DFT results

Crystal & Space group & System & Functional & Remark & Result & measured \\
\hline
zirconium niobium nitride ZrNb7N8 & #12 & - & PET-OMAD-S (machine-learned potential) & - & G_Hill 138.7 GPa; E_VRH 359.0 GPa; Poisson's ratio (Hill) 0.294; longitudinal wave velocity of the polycrystalline aggregate 7.567 km/s; transverse sound velocity vt of the polycrystalline aggregate 4.088 km/s; Debye temperature ΘD from the average sound velocity 617.0 K & - \\
zinc-blende MoN & - & - & PW91 & - & density of electronic states g(E) within roughly 0.2 eV on either side of the Fermi level 1.041 states/eV per atom; average electron speed at the Fermi level 3.829 10⁵ m/s & - \\
Na2AgSn & P63/mmc & on the lattice of Na2MgSn & PBE & - & mean distance to the closest neighbouring atom 3.135 Å; mean distance between the silver site and the 3 closest atoms 2.928 Å & - \\
Ga4TeSe2S & P3m1 & +1.5% biaxial strain in the (0001) plane & r²SCAN+D4 & - & calculated Eg 0.71 eV & - \\
indium gold antimonide InAuSb2 & #115 & - & PBE & - & density of electronic states g(E) within roughly 0.2 eV on either side of the Fermi level 0.631 states/eV per atom; average electron speed at the Fermi level 5.517 10⁵ m/s & - \\
In4TeSe2S & - & 2D sheet & r2SCAN & - & electron band mass 0.21 m_0 & - \\
zirconium titanium germanide ZrTi9Ge6 & #38 & -0.8% equibiaxial strain in (010) & PBEsol & - & cell parameter a 5.137 Å; unit cell dimension b 13.32 Å; lattice constant c 7.400 Å; density 6.280 g/cm^3; mean distance to the closest neighbouring atom 2.571 Å; distance from zirconium to the closest atom in its first coordination shell 2.672 Å & - \\
TiSSe & #156 & - & rSCAN & - & density of electronic states g(E) within roughly 0.2 eV on either side of the Fermi level 0.182 states/eV per atom; average electron speed at the Fermi level 3.567 10⁵ m/s & - \\
Ge4Te3S & - & 2D sheet, ε_biax = +0.8% in plane & PBE & - & mean distance to the closest neighbouring atom 2.582 Å; thickness excluding van der Waals radii 3.051 Å; distance from germanium to the closest atom in its first coordination shell 2.405 Å; longest Ge–neighbour distance in the first coordination sphere 3.211 Å & - \\
hafnium titanium oxide HfTiO4 & #166 & - & PBEsol & - & formation energy -3.25 eV/atom & HfTiO4 (orthorhombic alpha-PbO2 type, disordered, Pbcn): formation enthalpy -2034 kJ/mol (powder, 298 K, oxide-melt solution calorimetry with tabulated oxide enthalpies) \\
ScB4As5 & #160 & - & r2SCAN & - & density of electronic states g(E) within roughly 0.2 eV on either side of the Fermi level 0.347 states/eV per atom & - \\
SiO2 & #46 & +0.5% equibiaxial strain in (001) & Tersoff (force field) & - & E_strained − E_unstrained 0.371 meV per atom; direction-averaged in-plane stress σip (positive for tension) 0.625 GPa & - \\
Au-In compound AuIn4 & #68 & -1% equibiaxial strain in (010) & LDA & - & density of electronic states g(E) within roughly 0.2 eV on either side of the Fermi level 0.403 states/eV per atom & - \\
SnSi4Ge5 & #82 & uniaxial [001] strain of -0.8% & r2SCAN & - & electron band mass 0.27 m_0 & - \\
ZnTe & F-43m & - & PBEsol & doubtful & total (electronic + ionic) dielectric constant 11.4 & static permittivity 9.67 (sphalerite) \\
Zn2SSe & #156 & - & r2SCAN & - & electron band mass 0.17 m_0 & - \\